| Crystal | Symmetry | Functional | Volume per atom [Å³/atom] | observed |
|---|---|---|---|---|
| Ba2V2O5 (barium vanadium oxide) | P4/mmm | DFT-r2SCAN | 13.9 | - |
| CoBe6B2 (cobalt beryllium boride) | P-62m | DFT-r2SCAN | 7.7 | - |
| BaCu2As4 | I4/mmm | r2SCAN+rVV10 | 22.3 | - |
| CuTa2O6 | C2/m | r2SCAN+U | 11.8 | - |
| ordered In0.5Ga1.5O3 | R3 | DFT-r2SCAN | 10.4 | - |
| AgBeCdInPo4 | I-4 | DFT-r2SCAN | 34.1 | - |
| Ba2In3GaP4 | P3m1 | r2SCAN+rVV10 | 26.7 | - |
| delafossite copper scandium oxide | R-3m | r2SCAN+U | 12.8 | volume 12.75 Å³/atom (diffraction) |
| LaCo2B2 (lanthanum cobalt boride) | I4/mmm | revTPSS | 12.9 | - |
| LiMg4MnTi18N24 | Immm | DFT-r2SCAN | 9.5 | - |
| K2P2TeO8 | P4bm | DFT-r2SCAN | 15.9 | - |
| Ta6Co16Si7 (tantalum cobalt silicide) | Fm-3m | DFT-r2SCAN | 11.9 | - |